First-principles data

formula & space group & system & theory & remark & calculated band-gap energy [eV] & experiment \\
\hline
Rh₄ZrMg₂Ge & No. 123 & - & PBEsol+DMFT & - & 0.00 & - \\
AlHf₇C₂N₂ & No. 25 & (001) biaxial strain, ε = -1.5% & LAK & - & 0.00 & - \\
AgPS & No. 62 & external pressure of 1.5 GPa & HSE & - & 0.89 & - \\
Cd₅Se₄Te & No. 139 & lattice parameters set to Sn₅Se₄Te values & HSE & - & 0.00 & CdSe0.8Te0.2 (alloy, P63mc): band gap = 1.56 eV (film, optical absorption) \\
Al₂NiRu & No. 123 & (100) biaxial strain, ε = +1% & r²SCAN & - & 0.00 & - \\
TiMoN2 & P-3m1 & - & r²SCAN & - & 0.00 & - \\
SrPtSn & P213 & - & rMGGAC & - & 0.00 & - \\
In₂KCsO₂ & No. 8 & - & r²SCAN & - & 1.03 & - \\
AgRb₂Br₇ & No. 139 & - & LDA & - & 0.62 & - \\
La₅Sb₃ & No. 193 & - & SCAN & - & 0.00 & - \\
LaSiBi₂ & No. 123 & lattice parameters set to LaGeBi₂ values & MS-PBEl & - & 0.00 & - \\
Au₄Ag₃InCo₂ & No. 38 & - & mTASK & not the ground state & 0.00 & - \\
SnAg₂BeTe₄ & No. 1 & - & r²SCAN & - & 0.00 & - \\
L12 Co₃V & - & (111) biaxial strain, ε = +1% & SOGGA & - & 0.00 & - \\
GaAuSr₂ & No. 38 & - & mBEEF & - & 0.00 & - \\
BaYAgSe3 & Cmcm & - & HSE & - & 2.14 & - \\
BiBa₃O & No. 221 & (111) biaxial strain, ε = -1% & MN12-SX & - & 0.00 & - \\
C₅H₁₂O₄ & No. 82 & external pressure of 2 GPa & PBEsol+D3(BJ) & - & 5.09 & - \\
CoLa₂PbSrTe₂O₁₂ & No. 146 & - & PBEsol+DMFT & - & 3.00 & - \\
Mo₂O₂ICl₇ & No. 1 & - & LDA & - & 0.62 & - \\
Bi₂CN₂O₂ & No. 164 & (101̄0) biaxial strain, ε = +2.4% & HSE & - & 2.85 & - \\
Pb2CdSnTe4 & R3m & -1% uniaxial strain along [0001] & HSE & doubtful: the cell may not be fully relaxed & 0.58 & - \\
RhIrSi₂ & No. 11 & (010) biaxial strain, ε = +0.5% & AM05 & - & 0.00 & - \\
BT2 & No. 62 & under uniaxial strain of +0.8% in the [010] direction & B1WC & - & 4.26 & BaTi2O5 (C2): optical gap = 3.4 eV (roughly, at an unstated temperature, from the optical absorption edge, on a single crystal) \\
AuNaTe₂ & No. 12 & (001) biaxial strain, ε = +1% & r²SCAN+rVV10 & - & 0.00 & - \\
SnTaMoS6 & P3m1 & at 1.5 GPa & r²SCAN & - & 0.00 & - \\
Cs2CdPbO4 & P2/m & - & B3PW91 & - & 2.49 & - \\
C₁₈H₁₀Cl₂Sb₂O₄ & No. 14 & - & HISS+SOC & - & 0.00 & - \\
Pb2SnHf3O9 & P4/mmm & - & LDA & - & 2.12 & - \\
americium(III) oxychloride & No. 129 & uniaxially strained by +2.25% along [110], zero transverse strain & HSE & doubtful & 2.29 & - \\
Pb₂STe & No. 38 & - & r²SCAN+rVV10 & - & 0.44 & - \\
zirconium titanate & No. 47 & under uniaxial strain of -2.4% in the [010] direction & PBE0 & - & 4.20 & unstrained ZrTiO4 (alloy, Pbcn): band gap = 3.65 eV (diffuse reflectance at room temperature) \\